Calculations on Hf4C3N (Pm-3m) with DFT (PBE) yield a ν (Hill average) of 0.191, an aggregate compressional wave velocity VP of 6.283 km s⁻¹, a transverse acoustic velocity vT in polycrystalline form of 3.882 km s⁻¹ and a θD from the mean sound velocity of 551.9 K.
Calculations on sodium plumbite (P2_12_12_1) with DFT (PBEsol) yield a theoretical minimum direct energy gap of 2.337 eV.
With r2SCAN meta-GGA, we obtain for barium zinc fluoride (Cmc2_1) (uniaxial strain ε = +1% along [100]) a static dielectric constant κ of 12.5.
Calculations on Ga3PAs2 (P3m1) with RPBE yield a hole eff. mass (directional harmonic avg.) of 0.110 m0.
With DFT (PBE), we obtain for CoNiAs2 (P-3m1) (-0.8% uniaxial strain along [11-20]) a volume per atom of 14.1 Å^3/atom.
Calculations on HfSiC2 (P6_3mc) (-0.8% (0001) biaxial strain) with DFT (PBE) yield an ε⊥ (normal to the (0001) plane) of 0.415 %.
Calculations on Al2TiYO6 (I-42m) (lattice fixed to that of YLuAl2O6) with DFT (PBE) yield a total magnetic moment per atom of 0.10 μ_B/atom.
Calculations on CaPbCl4 (P4/nmm) with rev-vdW-DF2 yield a formation enthalpy of -1.73 eV per atom.
Calculations on CaK2C2O6 (R-3m) (-1% (0001) biaxial strain) with DFT-LDA (remark: doubtful) yield a hole eff. mass (directional harmonic avg.) of 1.958 m0.
With DFT-LDA, we obtain for Sn2SiC (R3m) a density of states N(E) averaged over approximately EF ± 0.2 eV of 0.389 states/eV per atom and a mean Fermi velocity ⟨vF⟩ of 7.601 10⁵ m/s.
With SevenNet-l3i5 (machine-learned potential), we obtain for Pb5S2Se2Te (I-4m2) (P = 0.5 GPa) a volume per atom of 34.9 Å^3/atom.
With DFT (PBE), we obtain for GaAlO3 (Cm) (at 10 GPa) a volume per atom of 9.8 Å^3/atom.
With r2SCAN meta-GGA, we obtain for SiGe (P3m1) (+1% (10-10) biaxial strain) a volume per atom of 21.7 Å^3/atom.
Calculations on Sb2SSeTe (R3m) with PBE+D3(BJ) yield a formation enthalpy of -0.25 eV per atom.
Calculations on InP (P-6m2) with SevenNet-l3i5 (machine-learned potential) yield a B0 of 53 GPa. Measurements on InP (F-43m) find a bulk modulus of 71 GPa (from measured elastic constants).
Calculations on boron nitride (P-6m2) (-3% (0001) biaxial strain) with HSE06@PBE yield a theoretical VBM–CBM gap of 5.80 eV. Experiment gives unstrained BN (P-6m2) an optical gap of 6.04 eV (deep-UV cryogenic micro-photoluminescence of the exciton).
Calculations on SiSn (Imm2) with PBE0 yield a theoretical VBM–CBM gap of 0.94 eV.
With r2SCAN meta-GGA, we obtain for Ti2WHfO8 (C222) a density of states N(E) averaged over approximately EF ± 0.4 eV of 0.327 states/eV per atom, a degree of spin polarisation around EF of 86.52 % and a maximum site-projected spin moment of 0.848 μ_B.
With DFT (PBE), we obtain for MgMn2O4 (Fddd) a theoretical VBM–CBM gap of 1.06 eV.
Calculations on Nb3Hf5C8 (P4mm) with SevenNet-l3i5 (machine-learned potential) yield an isotropic shear modulus μ (Hill approximation) of 169.1 GPa, an aggregate Young's modulus Y (VRH) of 416.8 GPa and a configurational energy relative to the ordered P4/mmm structure containing 17% unlike pairs of -7.570 meV/atom.
With PET-OMat-S+D3(BJ) (machine-learned potential), we obtain for InScYN3 (Cmmm) a transverse acoustic velocity vT in polycrystalline form of 4.220 km s⁻¹ and a θD from the mean sound velocity of 593.8 K.
Calculations on tetragonal pentatantalum trisilicide (-2% (110) biaxial strain) with DFT (PBE) yield an ε⊥ (normal to the (110) plane) of 1.423 %.
With DFT-LDA, we obtain for NiRb2Te2 (Immm) a volume per atom of 31.4 Å^3/atom.
Calculations on Re2Mo2S5Se3 (Pm) with PBE+D3(BJ) yield a shortest Mo–neighbor distance in the first coordination shell of 2.388 Å and a longest Mo–X distance (X = first-shell neighbor) of 2.577 Å.
With DFT (PBE), we obtain for Al6CoIr5 (Cmmm) (uniaxial strain ε = -2% along [100]) a longest Co–X distance (X = first-shell neighbor) of 2.557 Å and a mean strain normal to the load axis of 0.584 %.
With DFT (PBE), we obtain for an isolated sheet of Hf6S10TeSe (+3% in-plane biaxial strain) an ionization potential of 5.94 eV.
With DFT (PBEsol), we obtain for HfCrFe2 (P4/mmm) (-2.4% uniaxial strain along [001]) (remark: without LO-TO splitting) a highest optical phonon frequency at Γ of 286 1/cm.
Calculations on MoWN2 (P-3m1) with DFT (PBEsol) yield a volume per atom of 9.9 Å^3/atom.
With vdW-DF, we obtain for CaCu5-type LaNi5 (P6/mmm) a volume per atom of 15.0 Å^3/atom. In the lab, LaNi5 (P6/mmm) shows a volume of 14.46 Å³/atom (diffraction).
With SevenNet-l3i5+D3(BJ) (machine-learned potential), we obtain for diantimony trisulfide (R-3m) a single-crystal elastic constant C44 of 32.52 GPa.
Calculations on MnFe2Al (I4/mmm) with DFT (PBEsol) yield a lattice parameter a of 3.959 Å, a length of lattice vector c of 5.589 Å, a D_calc of 7.338 g/cm3, an average nearest-neighbor distance of 2.423 Å, a shortest Mn–neighbor distance in the first coordination shell of 2.423 Å and a longest Mn–X distance (X = first-shell neighbor) of 2.423 Å.
With WC, we obtain for smithsonite (zinc(II) carbonate) (R-3c) (+1% (0001) biaxial strain) a volume per atom of 9.4 Å^3/atom. When unstrained ZnCO3 (R-3c) is measured, the volume is 9.39 Å³/atom (diffraction).